DFT results

When MoSnS4 (P-4m2) is calculated with LDA, the minimum optical phonon frequency ω$_{min}$ at the Γ point (imaginary modes negative) is 81.20 1/cm. Experimentally, unstrained KBe2BO3F2 (R32) has a refractive index of 1.487 (at 400 nm, in the basal plane) and a size of the birefringence of 0.088 (at 400 nm, optically negative). We ran PBE on KBBF (KBe$_{2}$BO$_{3}$F$_{2}$) (R32, no. 155) (ε$_{biax}$ = -2.25% in the (0001) plane, all other strains zero) and found that its minimum optical phonon frequency ω$_{min}$ at the Γ point (imaginary modes negative) is 61.29 1/cm, its mean clamped-ion dielectric constant is 2.176, its zero-frequency electronic refractive index (directional average) is 1.475 and its birefringence (n$_{e}$ − n$_{o}$) is -0.084. We ran PET-OMat-S+D3(BJ) (machine-learned potential) on GeSiO4 (Cmmm) and found that its minimum optical phonon frequency ω$_{min}$ at the Γ point (imaginary modes negative) is 146.8 1/cm. When wurtzite ZnO (P63mc) is calculated with PBE+U, the minimum optical phonon frequency ω$_{min}$ at the Γ point (imaginary modes negative) is 91.67 1/cm. When an atomically thin sheet of titanium tin selenide TiSnSe$_{4}$ (under an in-plane biaxial strain of +0.75%) is calculated with PET-OMat-S (machine-learned potential), the minimum optical phonon frequency ω$_{min}$ at the Γ point (imaginary modes negative) is -85.10 1/cm. We ran PBE on In$_{2}$SbP (P-4m2, no. 115) and found that its minimum optical phonon frequency ω$_{min}$ at the Γ point (imaginary modes negative) is 48.83 1/cm. We ran rev-vdW-DF2 on GaAlPSb (Pmm2, no. 25) and found that its minimum optical phonon frequency ω$_{min}$ at the Γ point (imaginary modes negative) is 72.44 1/cm. When NbRuCoAl (P4mm) (-1.6% biaxial strain in the (001) plane) is calculated with SevenNet-0 (machine-learned potential) (remark: doubtful: it relaxed to a cell whose proportions differ from the given one's by over 8%), the minimum optical phonon frequency ω$_{min}$ at the Γ point (imaginary modes negative) is 94.73 1/cm. We ran PBEsol on 4H-Cu (P63/mmc) (+0.5% uniaxial strain along [11-20]) and found that its minimum optical phonon frequency ω$_{min}$ at the Γ point (imaginary modes negative) is 79.84 1/cm. When Sb$_{3}$As (R-3m, no. 166) (-1.5% (0001) biaxial strain) is calculated with LDA, the minimum optical phonon frequency ω$_{min}$ at the Γ point (imaginary modes negative) is 43.53 1/cm. We ran PBE+D3(BJ) on K$_{3}$Cl$_{2}$Br (P-3m1, no. 164) (+2% (0001) biaxial strain) and found that its minimum optical phonon frequency ω$_{min}$ at the Γ point (imaginary modes negative) is 82.73 1/cm. When the sodium mercury arsenide Na$_{4}$HgAs$_{2}$ (R-3m, no. 166) (in the Na$_{4}$HgP$_{2}$ lattice) is calculated with PBEsol, the minimum optical phonon frequency ω$_{min}$ at the Γ point (imaginary modes negative) is 18.63 1/cm. We ran SevenNet-0 (machine-learned potential) on the barium titanium ruthenium oxide Ba$_{2}$TiRuO$_{6}$ (Fm-3m, no. 225) and found that its minimum optical phonon frequency ω$_{min}$ at the Γ point (imaginary modes negative) is 111.2 1/cm. We ran PBE on ZnSiN$_{2}$ (R3m, no. 160) (+1% (0001) biaxial strain) and found that its minimum optical phonon frequency ω$_{min}$ at the Γ point (imaginary modes negative) is 167.0 1/cm. When wurtzite AlN (-1.5% (0001) biaxial strain) is calculated with LDA, the minimum optical phonon frequency ω$_{min}$ at the Γ point (imaginary modes negative) is 232.0 1/cm. When rhombohedral Bi2Se3 (R-3m) (+1% biaxial strain in the (0001) plane) is calculated with PBE+D3(BJ), the minimum optical phonon frequency ω$_{min}$ at the Γ point (imaginary modes negative) is 43.24 1/cm. When tetradymite-type Sb2SeTe2 (R-3m) (-0.75% biaxial strain in the (0001) plane) is calculated with PBE+D3(BJ), the minimum optical phonon frequency ω$_{min}$ at the Γ point (imaginary modes negative) is 49.46 1/cm. We ran PET-OMat-S (machine-learned potential) on BaPd2Sb2 (P4/mmm) and found that its minimum optical phonon frequency ω$_{min}$ at the Γ point (imaginary modes negative) is 46.46 1/cm. When Pb2HfNbO6 (Fm-3m) is calculated with SevenNet-0 (machine-learned potential), the minimum optical phonon frequency ω$_{min}$ at the Γ point (imaginary modes negative) is -89.34 1/cm. When the tin germanide SnGe (C2/m, no. 12) (+1.5% (010) biaxial strain) is calculated with PET-OMat-S (machine-learned potential), the minimum optical phonon frequency ω$_{min}$ at the Γ point (imaginary modes negative) is 46.26 1/cm. We ran PET-OMat-S (machine-learned potential) on the dysprosium cerium iron silicide DyCeFe$_{2}$Si$_{2}$ (P4mm, no. 99) and found that its minimum optical phonon frequency ω$_{min}$ at the Γ point (imaginary modes negative) is 96.51 1/cm. We ran PBEsol on the mercury zinc telluride HgZnTe$_{2}$ (P3m1, no. 156) (in the CdZnTe$_{2}$ lattice) and found that its minimum optical phonon frequency ω$_{min}$ at the Γ point (imaginary modes negative) is 23.56 1/cm. We ran r²SCAN on NaCrSe2 (R-3m) and found that its minimum optical phonon frequency ω$_{min}$ at the Γ point (imaginary modes negative) is 132.6 1/cm. When BaCuTeF (P4/nmm, no. 129) is calculated with LDA, the minimum optical phonon frequency ω$_{min}$ at the Γ point (imaginary modes negative) is -35.94 1/cm.